Computed values

formula & symmetry & case & observed & method & remark & result \\
\hline
Ag2CeAs2 & P-3m1 & -1% biaxial strain in the (10-10) plane & - & PBEsol+D3(BJ) & - & theoretical smallest direct gap 0.475 eV \\
delafossite copper tantalum nitride & R3̄m, no. 166 & ε_biax = +1.2% in the (0001) plane & unstrained CuTaN2 (R-3m): volume 12.38 Å³/atom (293 K, diffraction) & PBEsol & - & volume 12.5 Å³/atom \\
Li₅SbO₅ & C2/m, no. 12 & - & - & LDA & without LO-TO splitting & top optical phonon 679 cm-1 \\
Ge2ZrSnO6 & P4/mmm & - & - & PBE & - & energy of formation -1.49 eV/atom \\
BaMnO2 & R-3m & - & - & PBE & - & density 5.857 g/cm³; mean distance to the nearest neighbour 2.445 Å; lattice constant a 3.575 Å; lattice constant c 17.24 Å; mean distance from the Ba site to its 6 nearest neighbours 2.687 Å \\
ZrTiSnS6 & - & sheet & - & r²SCAN+rVV10 & - & electron affinity 5.70 eV \\
ReNa₂Cl₆ & R3̄, no. 148 & - & - & rVV10 & not the ground state & elastic constant C33 27.15 GPa; elastic constant C44 7.85 GPa; largest spin moment on one atom 1.786 μB; Poisson's ratio (Hill average) 0.352; longitudinal speed of sound in a polycrystal 2.843 km/s; transverse speed of sound in a polycrystal 1.357 km/s \\
PdCu₅Sn₂ & Pm, no. 6 & ε_[100] = +0.5%, uniaxial & - & r2SCAN & - & volume 14.4 Å³/atom \\
beta-H₂CdO₂ & - & -2.4% biaxial (0001) strain at constant perpendicular cell length & - & LDA & - & lowest optical phonon at the zone centre (negative if imaginary) 199.7 cm⁻¹ \\
Ti₂NBr & Pmm2, no. 25 & ε_biax = +1.5% in the (001) plane & - & PBE & - & lattice constant a 3.080 Å; lattice constant b 3.190 Å; lattice constant c 5.949 Å; density 5.389 g/cm³; mean distance to the nearest neighbour 2.309 Å; shortest distance from Br to its first shell of neighbours 2.700 Å \\
Ga₂AlPSb₂ & P3m1, no. 156 & - & - & PET-MAD-S 1.6 (machine-learned potential) & - & bulk modulus 56 GPa \\
GaAlAsSb & R3m & +1% biaxial strain in the (10-10) plane & - & HSE06@PBE & - & theoretical smallest direct gap 0.897 eV \\
BaFeO3 & Pm-3m & - & BaFeO3 (R3m): volume 13.08 Å³/atom (293 K, diffraction) & WC & - & volume 11.9 Å³/atom \\
FeMn₃Si₄ & R3, no. 146 & - & - & PBEsol & - & volume 11.0 Å³/atom \\
Li₂TaPO₆ & R3̄, no. 148 & - & - & PET-OMat-S (machine-learned potential) & - & bulk modulus 181 GPa \\
Rb₅Cd₂As₃ & I4/mmm, no. 139 & - & - & HSE06 & - & theoretical band gap 0.00 eV \\
WSTe & P-6m2 & - & - & LDA & - & volume 20.2 Å³/atom \\
MnPb & P2₁3, no. 198 & - & - & PBE & not the ground state & volume 21.6 Å³/atom \\
K4PCl & P-6m2 & - & - & PBE & without LO-TO splitting & top optical phonon 187 cm-1 \\
Na₃AsS₄ (sodium tetrathioarsenate) & I4̄3m, no. 217 & - & - & MACE-MPA-0+D3(BJ) (machine-learned potential) & - & volume 20.7 Å³/atom \\
MoNi₂Al & Fm3̄m, no. 225 & - & - & PBE & - & lowest optical phonon at the zone centre (negative if imaginary) 137.6 cm⁻¹ \\
stannite-type copper zinc tin selenide & - & ε_biax = +1.5% in the (100) plane & - & LDA & - & lowest optical phonon at the zone centre (negative if imaginary) 52.69 cm⁻¹ \\
WC-type molybdenum monophosphide & - & ε_biax = +1.2% in the (0001) plane & unstrained MoP (P-6m2): volume 14.35 Å³/atom (diffraction) & PBEsol & - & volume 14.4 Å³/atom \\
rock-salt silver monochloride & Fm3̄m, no. 225 & ε_biax = +1% in the (001) plane & unstrained AgCl (NaCl structure, Fm-3m): band gap 3.25 eV (indirect, at low temperature) & HSE06@PBE & - & theoretical band gap 2.27 eV \\
Ca₂Pr₃FeAl₈ & R3m, no. 160 & - & - & PBE & - & volume 22.7 Å³/atom \\
Pd₂Fe₃ & I4/mmm, no. 139 & - & - & EAM (force field) & - & volume 12.7 Å³/atom \\
α-MnAs & P63/mmc & - & ordered moment 3.3 μB (for Mn, 4 K, neutron diffraction) & LDA & - & density of states within about 0.2 eV of the Fermi level 0.817 states/eV per atom; mean Fermi velocity 3.010 10⁵ m/s; spin polarisation near the Fermi level -16.86 %; largest spin moment on one atom 2.584 μB \\
HgSO₄ (mercury(II) sulfate) & Pmn2₁, no. 31 & - & - & SevenNet-l3i5 (machine-learned potential) & - & shear modulus (Hill average) 16.07 GPa; Young's modulus (Hill average) 43.66 GPa \\
Fe₃Zn & Pm3̄m, no. 221 & - & - & PET-OMat-S (machine-learned potential) & - & energy of formation 0.01 eV/atom \\
RuNi & R3̄m, no. 166 & ε_biax = +2% in the (0001) plane & - & r2SCAN & - & strain normal to the (0001) plane -1.201 % \\
SrLa₂HfO₆ & P2₁/c, no. 14 & - & - & MACE-MPA-0 (machine-learned potential) & - & bulk modulus 106 GPa \\
Ru₄GeSi & P6̄m2, no. 187 & - & - & PW91 & - & net moment 0.26 μB/atom \\